Computed values

| compound | space group | case | expt. | theory | remark | work function φ [eV] |
|---|---|---|---|---|---|---|
| tetragonal TiRu₂Al | P4/mmm | (110) facet, film 10.7 angstroms in thickness | - | PBE | - | 4.61 |
| tetragonal WGeSi | I4mm | (110) facet, film 9.2 angstroms in thickness | - | PBE | - | 4.20 |
| orthorhombic VPdNi | Imm2 | (110) facet, film 10.8 angstroms in thickness | - | PBEsol | - | 4.68 |
| PdIn2 | I4/mmm | (010) surface, 7.3 Å film | - | PBEsol | - | 4.44 |
| monoclinic AgGaSeTe | Cm | (010) facet, film 7.9 angstroms in thickness | - | LDA | doubtful: the cells may differ in a second way, such as a distortion that only some of them made, so their differences needn't come from the stated change | 4.57 |
| rhombohedral Ba₂N | R-3m | (11-20) facet, film 7.9 angstroms in thickness | - | PBEsol | - | 1.98 |
| rhombohedral SiC | R-3m | (11-20) facet, film 7.7 angstroms in thickness | SiC (phase not stated): work function 3.5 eV (thermionic emission) | PBE | - | 4.83 |
| rhombohedral TaTiB₂ | R-3m | (10-10) facet, film 4.7 angstroms in thickness | - | PBE | - | 3.72 |
| tetragonal SnSb | I-4m2 | (100) facet, film 6.1 angstroms in thickness | - | optB88-vdW | - | 3.99 |
| GeSb₂Te₄ | - | neutral antimony vacancy (site 1 of 2) in a sheet, 28-atom supercell | - | LAK | doubtful | 5.02 |
| CaSi₂ | - | slab cut parallel to the (11-20) plane, thickness ~8 Å, Y replacing the outermost Ca atoms | - | PBE | - | 4.31 |
| TaNb2N3 | Cm | (010) surface, 8.8 Å film | - | r2SCAN | - | 4.29 |
| TiO₂ | - | slab cut parallel to the (110) plane, thickness ~12 Å, Se replacing the outermost O atoms | - | HSEsol | doubtful: this k-mesh is coarse for a metal | 4.71 |
| Bi₂Sb₂S₃Te₃ | - | bromine substitutional on sulfur (next to 3 Sb) in a sheet, 1 out of 6 | - | PBE+D4 | doubtful | 4.41 |
| orthorhombic Nb₃V | Pmma | (100) facet, film 8.0 angstroms in thickness | - | r2SCAN | - | 3.55 |
| orthorhombic Co₃B | Pnma | (100) facet, film 7.6 angstroms in thickness | - | optB86b-vdW | - | 4.92 |
| TiN | - | (001) facet, film 12.6 angstroms in thickness | TiN (Fm-3m): work function 3.74 eV (approximate value) | LDA | - | 3.21 |
| monoclinic TiSnS₂Se₂ | Cm | nanosheet, 3-layer stack | - | PBE+D3(BJ) | doubtful | 5.87 |
| C | - | nanosheet | - | PBE+D3(BJ) | - | 4.23 |
| orthorhombic Ni₂GeSi | Pmn2₁ | (100) facet, film 6.8 angstroms in thickness | - | PBE | - | 4.59 |
| cubic Na₂CdPb | F-43m | (110) facet, film 8.0 angstroms in thickness | - | WC | - | 2.55 |
| TiSi2 | - | (001) film, about 7 Å thick, with Sn for the outermost Si | - | PBEsol | - | 4.18 |
| rhombohedral FePd | R-3m | (11-20) facet, film 9.5 angstroms in thickness | - | revPBE | - | 3.98 |
| Rh | Fm-3m | (111) surface, 4.4 Å film | work function 5.46 eV (single crystal, (111) face, recommended value from a review of measurements) | r2SCAN | - | 5.17 |
| Ti₂SiGe | - | slab cut parallel to the (010) plane, approximately 7 Å thick, indexed in the ordered unit cell, with Pd on the outermost Ge sites | - | r2SCAN | - | 4.03 |
| rhombohedral RuCu | R-3m | (10-10) facet, film 4.5 angstroms in thickness | - | PBEsol | - | 4.70 |
| SnCuO2 | P4/nmm | (100) surface, 7.7 Å film | - | PBEsol | - | 4.63 |
| monoclinic SnMoS₄ | C2/m | nanosheet, 2-layer stack | - | PBE+D3(BJ) | - | 5.89 |
| rock-salt ZnO | - | (110) facet, film 10.7 angstroms in thickness | ZnO (P63mc): work function 4.3 eV (approximate, electron transport layer) | PBE | - | 5.13 |
| tetragonal Ir₂ZnB₂ | I4/mmm | (101) facet, film 8.6 angstroms in thickness | - | LAK | - | 4.45 |
| WMoSe₄ | - | antimony substitutional on selenium (next to 2 Mo and 1 W) in a sheet, 1 out of 24 | - | PBEsol | - | 5.16 |
| MoSi₂ | - | slab cut parallel to the (001) plane, thickness ~8 Å, Al replacing the outermost Si atoms | - | LDA | - | 3.51 |